Calculated properties

Hf₄CN₃ (R3̄m, rhombohedral), +3% [0001] uniaxial strain, lateral dimensions fixed by PBEsol → calculated electronic band gap 0.00 eV
MgCaZn₂O₄ (P4̄2m, tetragonal) by PBE → calculated electronic band gap 1.86 eV
WTaS₄ (P2/m, monoclinic) by PBEsol → calculated electronic band gap 0.00 eV
Ge2Sn3SiN8 (Pm), +0.75% biaxial strain in the (100) plane by PBE → calculated electronic band gap 0.78 eV
In3AlP4 (P-4m2) by PBE → calculated electronic band gap 1.16 eV; vs expt.: In3AlP4 (alloy, P63mc): band gap = 2.05 eV (nanostructure, 300 K, cathodoluminescence)
ordered AlP₀.₅As₀.₅ (P4̄m2, tetragonal) by HSE06@PBE → calculated electronic band gap 1.94 eV
WMoS4, sheet by PBE → calculated electronic band gap 1.72 eV
chalcopyrite CdSnP₂ (I4̄2d, tetragonal), lattice fixed to that of CdSnAs₂ by LDA → calculated electronic band gap 0.00 eV; vs expt.: unstrained CdSnP2 (chalcopyrite, I-42d): band gap = 1.17 eV
half-Heusler ZrNiSn (F4̄3m, cubic), biaxially strained by +2% in the (001) plane by LDA → calculated electronic band gap 0.45 eV; vs expt.: unstrained ZrNiSn (half-Heusler, F-43m): band gap = 0.66 eV (single crystal, ARPES)
Ag2AlGaTe4 (I-4) by r2SCAN → calculated electronic band gap 1.14 eV
2H epsilon-GaSe by HSE06@PBE → calculated electronic band gap 1.52 eV; vs expt.: band gap = 2.0 eV (300 K)
ordered ZnS₀.₅Se₀.₅ (P3m1, trigonal), +4.5% equibiaxial strain in (0001), other strain components zero by GLLB-SC → calculated electronic band gap 2.36 eV